Simulation summary

compound, space group, case, theory, remark, result, measured
Ge2Sb2Te5, Cm, "In substituting for Ge (site 2 of 2), 1 in 8", r2SCAN, doubtful: it includes the strain energy of another functional's geometry, substitution energy E_sub -0.60 eV, -
rutile HfO2, P42/mnm, "(100) surface, 12.1 Å film", PET-MAD-S 1.6 (machine-learned potential), -, E_surf 1.56 J/m2, -
fcc Cu(111) slab, -, 8.3 Å slab, LDA, -, calculated bandgap 0.00 eV, "bulk Cu (Fm-3m): band gap = 0 eV (a metal, no gap)"
NiSi(110) slab, #59, 11.0 Å slab, PBE, -, workfunction 4.74 eV, NiSi (Pnma): work function = 4.84 eV
AgGaBr4, #12, -, PET-OMat-S+D3(BJ) (machine-learned potential), without LO-TO splitting, maximum zone-center phonon frequency (no LO-TO splitting) 229 cm-1, -
thortveitite (Sc2Si2O7), C2/m, "(110) surface, 15.2 Å film", PBEsol0, -, electron affinity χ 1.90 eV, -
chalcopyrite CuGaSe2(110) slab, -, 4.0 Å slab, PBE, -, electron affinity χ 3.42 eV, CuGaSe2 (I-42d): electron affinity = 4 eV
PdTe2, -, "(10-10) film, about 11 Å thick", WC, -, workfunction 4.86 eV, -
Ba4Zr2HfTiO12, I4mm, -, PBEsol, -, formation energy -3.40 eV/atom, -
TiTaSi4, #38, "Ge_Si center (site 4 of 4), x_Ge = 12.5%", LDA, -, DOS within ~0.4 eV of EF 0.449 states/eV per atom, -
2H-Si0.5Ge0.5(11-20) slab, -, "5.9 Å slab, dangling bonds saturated with H", PBE, -, slab thickness between the outermost non-H nuclei 3.886 Å; minimum interatomic distance excluding H atoms 2.409 Å, -
MnP-type PtSi(001) slab, -, 12.0 Å slab, RPBE, -, DOS within ~0.2 eV of EF 0.292 states/eV per atom, -
AlSb, -, "(110) film, about 9 Å thick, with As for the outermost Sb", PBEsol, -, mean nearest-neighbor separation 2.522 Å; separation of the outermost nuclei along the surface normal 6.557 Å; first-neighbor distance from a substitutional site to the film's host atoms 2.457 Å, -
NbWS3Se, #156, "Ta_W center, on 1 of 4 sublattice sites", SevenNet-l3i5 (machine-learned potential), doubtful: it includes the strain energy of another functional's geometry, substitution energy E_sub -0.70 eV, -
RuNi2AgAl4, R-3m, -, rSCAN, -, DOS within ~0.4 eV of EF 0.290 states/eV per atom, -
ordered ZnSe0.5Te0.5, #160, -, r2SCAN, -, calculated minimum direct energy gap 1.043 eV, "ZnSe0.5Te0.5 (alloy, F-43m): band gap = 2.12 eV"
PtPd2Bi3, #167, -, PBEsol, -, volume 22.3 Å³ per atom, -
Sn3SeTe2, P-3m1, "(10-10) surface, 15.1 Å film", PBEsol, -, VBM depth below vacuum 4.28 eV, -
rock-salt SrTe(110) slab, -, 9.4 Å slab, HSE06+D3(BJ), -, calculated minimum direct energy gap 2.568 eV, bulk SrTe (Fm-3m): smallest direct gap = 3.6 eV (optical spectroscopy)
RbLiO, Pnma, -, PBE, -, calculated bandgap 2.25 eV, -
Hf2AlTiC4, #47, "neutral V_Hf center, supercell size: 32 atoms", MS2, -, DOS within ~0.4 eV of EF 0.316 states/eV per atom, -
β-TaNO, P21/c, "(001) surface, 10.3 Å film", TPSS, -, electron affinity χ 4.91 eV, -
In2NP, P3m1, "(11-20) surface, 3.8 Å film", PBEsol, -, mean nearest-neighbor separation 2.150 Å; film thickness t from the outermost nuclear positions 3.026 Å; min. internuclear distance 2.041 Å, -
ordered In0.5Al0.5Sb(11-20) slab, #160, 4.5 Å slab, r2SCAN, -, VBM depth below vacuum 5.17 eV, -